First-principles data

## PtRuGeSi (Pmn21)
MACE-MPA-0 (machine-learned potential) results
remark: doubtful: it relaxed to a cell whose proportions differ from the given one's by over 8%
E_f: -0.6 eV/atom

## PtSe8Sn3 (P-3m1), +1% biaxial strain in the (0001) plane
rev-vdW-DF2 results
a-axis lattice constant: 3.886 Å
unit-cell edge length c: 22.77 Å
ρ: 6.596 g/cm³
average nearest-neighbour interatomic distance: 2.706 Å
shortest center-to-vertex distance in the Se coordination polyhedron: 2.561 Å
first-shell Se bond distance (max.): 2.760 Å

## InNi2PTi2 (R3m)
PBE results
B_0: 134 GPa

## MoNbSSe3 (P3m1)
r²SCAN results
calculated bandgap: 0.0 eV

## TaTi (Pm-3m)
PBEsol results
ρ: 11.26 g/cm³
average nearest-neighbour interatomic distance: 2.799 Å
a-axis lattice constant: 3.232 Å
minimum nearest-neighbour distance for Ti: 2.799 Å

## Co3Ir (Pmm2)
PBE results
total magnetic moment per atom: 1.3 Bohr magnetons per atom

## Cu6GaGe (Pmm2), on the lattice of Cu6GaSn
PBEsol results
average nearest-neighbour interatomic distance: 2.610 Å
mean Ge-site bond distance (CN = 12): 2.639 Å

## ordered Mg0.8Zn0.2O (C2/m)
PBE results
average electron effective mass: 0.32 mₑ

## Eu2CdZn (P4/mmm), at 1 GPa
r²SCAN results
calculated bandgap: 0.0 eV

## Pt2GeSi (P4/mmm)
PW91 results
near-Fermi-level density of states (DOS, window half-width ≈ 0.2 eV): 0.498 states/eV per atom
Fermi-surface average of v_F: 6.508 10⁵ m/s

## tetragonal HfO2, +1.5% biaxial strain in the (001) plane
PBE results
lowest zone-center optical phonon frequency (negative if imaginary): -66.04 cm⁻¹

## NbW (Pm-3m), at 4 GPa
PBE results
near-Fermi-level density of states (DOS, window half-width ≈ 0.2 eV): 0.593 states/eV per atom
Fermi-surface average of v_F: 8.095 10⁵ m/s

## 1T-Se2Ti, at 1 GPa
PBE+D3(BJ) results
relative change in volume ΔV/V_0: -2.105 %

## AuAg2 (I4/mmm)
PBEsol results
near-Fermi-level density of states (DOS, window half-width ≈ 0.2 eV): 0.264 states/eV per atom
Fermi-surface average of v_F: 12.25 10⁵ m/s

## Ba2SrTi3O9 (Cm)
rigid-ion Morse (force field) results
remark: doubtful
lowest zone-center optical phonon frequency (negative if imaginary): 91.27 cm⁻¹

## SeTe3TiW (P3m1), at 3 GPa
HSE06 results
remark: doubtful: the gap is so narrow that the bands may be crossed or inverted
calculated minimum direct band gap: 0.791 eV

## In3Te4 (R-3m), +0.8% biaxial strain in the (0001) plane
PBE+D3(BJ) results
a-axis lattice constant: 4.319 Å
unit-cell edge length c: 39.55 Å
ρ: 6.665 g/cm³
average nearest-neighbour interatomic distance: 2.958 Å
shortest center-to-vertex distance in the In coordination polyhedron: 2.895 Å
first-shell In bond distance (max.): 3.198 Å
observed: unstrained In3Te4 (hR7, R-3m): a = 4.27, c = 40.9 Å

## O8TiV2W (Pm)
MACE-MPA-0 (machine-learned potential) results
remark: without LO-TO splitting
ω_max(Γ): 720 cm⁻¹

## Bi2SSeTe, sheet, -0.75% biaxial strain in its plane
r²SCAN results
lowest zone-center optical phonon frequency (negative if imaginary): 40.48 cm⁻¹

## ordered Ga0.6Al0.4Sb (R3m)
revPBE+D3(BJ) results
remark: doubtful: the cell isn't fully relaxed
volume per atom: 28 A^3/atom

## Fe6MnPt (P4/mmm)
r2SCAN+rVV10 results
remark: doubtful: it includes the strain energy of another functional's geometry
E_f: -0.1 eV/atom

## C2NbY (R-3m)
LDA results
E_f: -0.5 eV/atom

## WMoSe2Te2 (P-6m2), +0.75% biaxial strain in the (0001) plane
r2SCAN+D3(BJ) results
a-axis lattice constant: 3.441 Å
unit-cell edge length c: 13.51 Å
ρ: 8.303 g/cm³
average nearest-neighbour interatomic distance: 2.633 Å
shortest center-to-vertex distance in the Se coordination polyhedron: 2.560 Å
first-shell Se bond distance (max.): 2.560 Å

## NbTa2 (P-3m1), on the lattice of NbW2
PBEsol results
average nearest-neighbour interatomic distance: 2.745 Å
mean Ta-site bond distance (CN = 8): 2.767 Å

## Cd3SeTe2 (P3m1)
LDA results
E_f: -0.4 eV/atom

## CrO7SrV2 (Pmmn)
PBE+U results
E_f: -2.5 eV/atom

## rock-salt HfN (Fm-3m), +2.4% biaxial strain in the (001) plane, other dimensions held
optB88-vdW results
near-Fermi-level density of states (DOS, window half-width ≈ 0.2 eV): 0.315 states/eV per atom
Fermi-surface average of v_F: 10.53 10⁵ m/s
elastic strain energy: 27.11 meV atom⁻¹
mean in-plane normal stress in the tension-positive convention: 14.61 GPa

## Ge2O8SiSn (C2/m), +0.5% uniaxial strain along [001]
PBEsol results
volume per atom: 10 A^3/atom

## ZnBi2SiO6 (R3)
r²SCAN results
average electron effective mass: 0.56 mₑ

## O5Ta2 (Pmmn)
PBEsol results
average electron effective mass: 0.41 mₑ

## scheelite-type AsO4Y (I4_1/a)
PBEsol results
average electron effective mass: 0.48 mₑ

## gamma-AlLiO2
PBEsol results
a-axis lattice constant: 5.173 Å
unit-cell edge length c: 6.265 Å
ρ: 2.611 g/cm³
average nearest-neighbour interatomic distance: 1.807 Å
shortest center-to-vertex distance in the Al coordination polyhedron: 1.762 Å
first-shell Al bond distance (max.): 1.775 Å
observed: a = 5.159, c = 6.27 Å (345 K, diffraction), density = 2.55 g/cm³ (γ)